DFT results

InN6Sc3Y2 (space group Pmm2), neutral yttrium-site vacancy (V_{Y}) (site 1 of 2), 24-atom supercell | vdW-DF | net spin magnetic moment per cell 1.062 μ_B | maximum local spin moment 0.224 μ_B
lanthanum sulfide (space group C2/m) | r²SCAN | cell volume per atom 31.8 Å³/atom [expt.: La2S3 (Pnma): volume = 25.78 Å³/atom (diffraction)]
AlSeZr3 (space group Cmcm) | r²SCAN | bulk elastic modulus 110 GPa
molybdenum mononitride (space group P3m1), nitrogen-site bromine (Br_{N}), substituted fraction x = 1/18 | LDA | density of electronic states g(E) within roughly 0.4 eV on either side of the Fermi level 0.563 states/eV per atom
ordered Cs0.5Li0.5I (space group Immm) | r²SCAN (remark: doubtful) | directional harmonic mean hole mass ⟨1/mh*⟩⁻¹ 1.017 m₀
(10-10) AuInSc surface (space group P63/mmc), 8.3 Å slab | GGA-PBEsol | density of electronic states g(E) within roughly 0.2 eV on either side of the Fermi level 0.660 states/eV per atom
Al2Ga2InSb5 (space group Imm2) | r2SCANh | theoretical band gap 1.18 eV
SrPtAl2Si (space group I4mm), (100) surface, 8.4 Å film | r²SCAN | E_surf 1.16 J m⁻²
trigonal lithium niobate, lithium-site silicon (Si_{Li}), substituted fraction x = 1/8 | r²SCAN (remark: doubtful) | ΔE_sub 2.82 eV
BBaN3Pb2 (space group P4/mmm) | r²SCAN | cell volume per atom 19.1 Å³/atom
In2Sc3Te6 (space group C2/m), indium-site cadmium (Cd_{In}), substituted fraction x = 1/6 | GGA-PBEsol | ΔE_sub 0.20 eV
(100) CdMg2Te5Zn2 surface (space group I-4m2), 6.7 Å slab | r²SCAN | conduction band minimum below the vacuum level 3.49 eV
At4MgSn (space group C2/m) | MGGAC | electron band mass 0.33 m₀
BCoRh2Sc (space group P4/mmm), rhodium-site nickel (Ni_{Rh}), substituted fraction x = 1/12 | SevenNet-l3i5 (machine-learned potential) | ΔE_sub 0.42 eV
SSeW (space group Pnma), atomically thin sheet, 1L | r²SCAN | directional harmonic mean hole mass ⟨1/mh*⟩⁻¹ 0.410 m₀
aluminum nitride (space group R3m) | PBEsol+D4 | theoretical largest spacing between adjacent energy levels near the Fermi level 3.724 eV | theoretical electronic gap between occupied and empty levels 3.724 eV [expt.: AlN (wurtzite, P63mc): band gap = 6.2 eV (298 K)]
Nb2Ti (space group I4/mmm), titanium-site tantalum (Ta_{Ti}), substituted fraction x = 1/9 | HSE | density of electronic states g(E) within roughly 0.4 eV on either side of the Fermi level 1.250 states/eV per atom
(010) SeSnTe surface (space group Pnma), 8.1 Å slab | PBEsol+D3 | ionization potential (IP) 4.81 eV
F6PbPd (space group R-3) | GGA-PBEsol | unit-cell parameter a 5.470 Å | cell parameter along the c axis 15.06 Å
(10-10) Al5PdY3 surface (space group P-62m), 6.0 Å slab | SOGGA | density of electronic states g(E) within roughly 0.2 eV on either side of the Fermi level 1.042 states/eV per atom
AsCs2Na (space group P63/mmc) | HSE | theoretical band gap 0.75 eV
(100) NbPdTa surface (space group P4/nmm), 6.5 Å slab | r²SCAN | average distance from each atom to its closest neighbor 2.679 Å | separation of the film's two opposite outermost atomic planes 4.886 Å | shortest interatomic distance 2.641 Å
SnGe4SiN8 (space group I-4) | HSE | unit-cell parameter a 6.858 Å | cell parameter along the c axis 6.885 Å
AsAuSr (space group P-6m2), gold-site mercury (Hg_{Au}) (site 2 of 2), substituted fraction x = 1/12 | GGA-PBEsol | ΔE_sub 0.84 eV